At the SevenNet-l3i5 (machine-learned potential) level, strontium titanate (Pm$\bar{3}$m) (in the unit cell of SrMnO$_{3}$) shows a shear modulus (Hill average) of 110.3 GPa, a Young's modulus (Hill average) of 282.5 GPa, an elastic constant C11 of 369.2 GPa, an elastic constant C12 of 136.7 GPa, an elastic constant C44 of 106.5 GPa and a Poisson's ratio (Hill average) of 0.280. Experimentally, SrTiO3 (perovskite, Pm-3m) has a shear modulus of 117 GPa (isotropic aggregate). Experimentally, unstrained SrTiO3 (Pm-3m) has a Young's modulus of 267 GPa. Experimentally, unstrained SrTiO3 (cubic, Pm-3m) has a C11 of 318.1 GPa (single crystal), a C12 of 105 GPa and a C44 of 127 GPa. Experimentally, unstrained SrTiO3 (perovskite, cubic, Pm-3m) has a Poisson's ratio of 0.226 (298 K, Hill average of single-crystal constants, ultrasonic pulse). According to PBEsol, CoNi$_{3}$ (R$\bar{3}$m) (+3% biaxial strain parallel to (0001)) has a density of states within about 0.2 eV of the Fermi level of 1.348 states/eV per atom, a mean Fermi velocity of 2.712 10⁵ m/s, a spin polarisation near the Fermi level of -75.54 %, a largest spin moment on one atom of 1.743 μB, an energy relative to the unstrained cell of 27.03 meV/atom and a mean in-plane stress, positive in tension of 12.53 GPa. As measured, unstrained CoNi3 (alloy, Fm-3m) has an ordered moment of 1.9 μB (for Co, neutron diffuse scattering). According to LDA, Ga$_{4}$As$_{3}$P (Cm) (-2% biaxial strain parallel to (001)) has a hole mass (harmonic mean over directions) of 0.144 m_e, an energy relative to the unstrained cell of 8.408 meV/atom and a mean in-plane stress, positive in tension of -3.203 GPa. According to revPBE+D3(BJ), CsCl-type LaHg (Pm-3m) has a bulk modulus of 54 GPa. At the MACE-MPA-0+D3(BJ) (machine-learned potential) level, wurtzite magnesium oxide (P6$_{3}$mc) (uniaxial strain ε = -0.8% along [1$\bar{1}$00]) shows a lowest optical phonon at the zone centre (negative if imaginary) of 177.4 cm⁻¹. According to PBEsol, AlGaB$_{2}$As$_{4}$ (P$\bar{4}$2m) (in the unit cell of AlGaB$_{2}$P$_{4}$) has a lowest optical phonon at the zone centre (negative if imaginary) of 73.63 cm⁻¹. According to RPBE, a nanosheet of titanium disulfide (in the unit cell of TiSe$_{2}$) (remark: without LO-TO splitting) has a top optical phonon of 332 cm⁻¹. According to PBE, TaVS$_{8}$ (P422) has a density of 4.444 g/cm³, a mean distance to the nearest neighbour of 2.258 Å, a lattice constant a of 5.471 Å, a lattice constant c of 6.096 Å and a mean distance from the V site to its 8 nearest neighbours of 2.489 Å.